Computed values

Crystal & Space group & Case & Theory & Remark & Result & experiment \\
\hline
Cs$_2$NaMnH$_6$ & P$\bar{3}$m1, #164 & spins parallel & WC & - & largest spin moment on one atom 2.055 μB & - \\
CrNiF$_6$ & R$\bar{3}$, #148 & -1% biaxial strain in the (0001) plane & GAM & - & largest spin moment on one atom 2.335 μB; energy relative to the unstrained cell 0.697 meV/atom; mean in-plane stress, positive in tension -0.534 GPa & - \\
VCdBr4 & C2/m & spins up-up-down & r²SCAN+D3(BJ) & - & largest spin moment on one atom 2.559 μB; energy relative to the parallel start -1.198 meV per V atom & - \\
GdNbO$_4$ & C2/c, #15 & +3% biaxial strain in the (001) plane, other dimensions held & HSE06 hybrid DFT & - & largest spin moment on one atom 6.954 μB & - \\
RbCrSe$_2$ & R$\bar{3}$m, #166 & spins parallel & DFT-LDA & - & largest spin moment on one atom 2.978 μB & - \\
Na2MnF4 & Fmmm & - & mBJ & - & largest spin moment on one atom 4.629 μB & - \\
Mo$_2$Ta$_2$S$_5$Te$_3$ & P3m1, #156 & - & rSCAN & - & largest spin moment on one atom 0.404 μB & - \\
Y$_{10}$FeCd$_3$ & P6$_3$/mmc, #194 & - & GGA-PBE & - & largest spin moment on one atom 0.000 μB & - \\
Cu$_2$MnGeS$_4$ & I$\bar{4}$2m, #121 & +2% biaxial strain in the (001) plane & r2SCAN meta-GGA & - & largest spin moment on one atom 4.348 μB; median energy of the optical transitions 4.881 eV; energy relative to the unstrained cell 4.057 meV/atom; mean in-plane stress, positive in tension 1.771 GPa & unstrained Cu2MnGeS4 (Pmn21): ordered moment 4.3 μB (for Mn, neutron diffraction) \\
C8H24Cl2CuN4O8 & P-1 & - & GGA-PBEsol & - & largest spin moment on one atom 0.549 μB & - \\
C10H24N2NiO6 & C2 & at 2 GPa & rVV10 & - & largest spin moment on one atom 1.593 μB & - \\
LiLu$_2$FeO$_6$ & R$\bar{3}$, #148 & spins up-up-down & PBEsol+U & - & largest spin moment on one atom 2.626 μB; energy relative to the parallel start -2.979 meV per Fe atom & - \\
In2MnZnF6 & Fm-3m & -3% uniaxial strain along [110] & HSEsol & - & largest spin moment on one atom 4.428 μB & - \\
RbErS$_2$ & R$\bar{3}$m, #166 & - & GGA-PBEsol & - & largest spin moment on one atom 2.708 μB & - \\
TiFeO$_3$ & R3c, #161 & - & HSE06 hybrid DFT & - & largest spin moment on one atom 3.710 μB & TiFeO3 (R-3): ordered moment 4 μB (for Fe, approximate, neutron diffraction) \\
Sr2NiSeO6 & I4/m & on the lattice of Sr2NiTeO6 & HSE06 hybrid DFT & - & largest spin moment on one atom 1.763 μB & - \\
Mg$_3$VO$_4$ & Cmmm, #65 & - & GGA-PBEsol & doubtful: two programs disagree under PBEsol & largest spin moment on one atom 2.351 μB & - \\
BaTi$_2$AlO$_6$ & Cm, #8 & - & TM & - & largest spin moment on one atom 0.701 μB & - \\
NpF3 & P63/m & - & HSEsol & - & largest spin moment on one atom 3.495 μB & - \\
triple perovskite Ba$_3$NiNb$_2$O$_9$ & - & - & LC-ωPBE & - & largest spin moment on one atom 1.745 μB & ordered moment 1.81 μB (for Ni, 2 K, neutron powder diffraction) \\
Cs$_2$MnF$_6$ & P$\bar{3}$m1, #164 & +1% biaxial strain in the (0001) plane & B1WC & - & largest spin moment on one atom 2.816 μB & - \\
FeRhF$_5$ & C2/c, #15 & - & r2SCAN meta-GGA & - & largest spin moment on one atom 3.770 μB & - \\
Lu$_3$FeO$_6$ & Cmc2$_1$, #36 & - & WC & - & largest spin moment on one atom 3.721 μB & - \\
Rb$_2$MnI$_6$ & Fm$\bar{3}$m, #225 & - & HSE06 hybrid DFT & - & largest spin moment on one atom 4.046 μB & - \\